Calculated properties

According to HSE06, La12Pb3Al (P4/mmm) has a DOS near EF (about ±0.4 eV) of 1.020 states/eV per atom.
According to PET-OMAD-S (machine-learned potential), ordered Ga0.5Al0.5N (P3m1) (P3m1 atomic arrangement with 12% mixed pairs) has a formation energy per atom of -1.0 eV/atom.
At the revPBE0 level, strontium hexaboride (Pm-3m) shows a calculated smallest direct gap of 1.207 eV. When SrB6 (Pm-3m) is measured, the band gap is 1.15 eV (cubic hexaboride, single crystal, ARPES).
At the GFN1-xTB (tight binding) level, Si2C3 (C2/m) (+2% strain applied along the [100] axis) shows an electron effective mass m* of 1.12 m0.
At the PBEsol level, HoLa2O4Cl (P4/mmm) shows a magnetization M of 0.5 μB/atom.
At the r²SCAN level, CuZrP2 (P4/nmm) shows a formation energy per atom of -0.9 eV/atom.
At the HSE06+D3 level, C14H24Si2 (C2/m) (remark: doubtful: two programs disagree under rVV10) shows a unit-cell edge length c of 5.582 Å. Measurements on C14H24Si2 (C2/m) find a = 14.083, b = 10.649, c = 5.723 Å (single crystal, 173 K, single-crystal X-ray diffraction, on the paper's own axes).
At the PBEsol level, CeAuOS (Cmme) shows a lattice constant a of 5.530 Å, a unit cell dimension b of 5.615 Å, a unit-cell edge length c of 9.024 Å, a ρ of 9.130 g/cm^3, an average nearest-neighbour interatomic distance of 2.370 Å and a shortest Au nearest-neighbour distance of 2.415 Å.
According to HSE06, monoclinic Ba2BiTaO6 (under biaxial strain of +1.5% in the (010) plane) has a calculated Eg of 3.5 eV. Measurements on Ba2BiTaO6 (R-3) find a band gap of 3.2 eV (film, 40 nm, optical absorption).
At the PBEsol level, cobalt antimonate (P-31m) shows a formation energy per atom of -1.3 eV/atom.
According to DSH, antimony selenobromide (P63mc) (in the unit cell of SbSeCl) has a calculated smallest direct gap of 1.411 eV.
According to PBEsol, Y4BiSb3 (Cmmm) (at 2 GPa) has a DOS near EF (about ±0.2 eV) of 0.151 states/eV per atom.
According to PET-OMat-S (machine-learned potential), Fe4CoNi2 (Fmm2) (under biaxial strain of +2% in the (001) plane) has a cell volume per atom of 12 Å³/atom.
At the r²SCAN level, Ba2AlGeP (P21/m) (on the lattice of Ba2AlSnP) shows an average nearest-neighbour interatomic distance of 2.721 Å and a mean bond length between the Ge site and its 2 nearest neighbours of 2.652 Å.
At the WC level, Pt6AgAu (P4/mmm) (under biaxial strain of -1.5% in the (001) plane) shows a DOS near EF (about ±0.2 eV) of 0.952 states/eV per atom.
At the RPA@r2SCAN level, platinum diselenide (R-3m) shows a formation energy per atom of -0.4 eV/atom.
According to rev-vdW-DF2, VAu4 (C2/m) has a calculated Eg of 0.0 eV.
At the PBEsol level, Ag2SiSe3 (Cc) shows a cell volume per atom of 23 Å³/atom.
At the r²SCAN level, HfTa2AlC4 (P1) shows a cell volume per atom of 11 Å³/atom.
According to TPSSh, ordered Be3Cd0.5Hg0.5Te4 (F-43m) has an onset of the high-absorption region (α ≥ 10/μm) of 3.213 eV, a R at 589 nm of 24.60 %, a n at 589 nm of 2.965, an absorption index k at 589 nm of 0.089, a n at 193 nm of 1.951 and an absorption index k at 193 nm of 2.920.
At the Stillinger-Weber (force field) level, zinc selenide (P42/mnm) (under biaxial strain of +1.5% in the (100) plane) shows a total energy per atom referenced to zero strain of 3.548 meV/atom and a mean in-plane stress (negative in compression) of 1.511 GPa.
At the GW (G0W0@r2SCAN) level, PbGe3Te4 (Pm) (remark: doubtful: the cells may differ in a second way, such as a distortion that only some of them made, so their differences needn't come from the stated change) shows a calculated smallest direct gap of 1.005 eV and a median optical excitation energy of 2.391 eV.
At the PET-OMAD-S (machine-learned potential) level, MoNbAs3 (C2/m) (-1.6% biaxial strain in the (100) plane) shows a cell volume per atom of 17 Å³/atom.
At the HSE12 level, PdCu2Al3 (P4/mmm) (+0.8% biaxial strain in the (001) plane) shows a calculated Eg of 0.0 eV.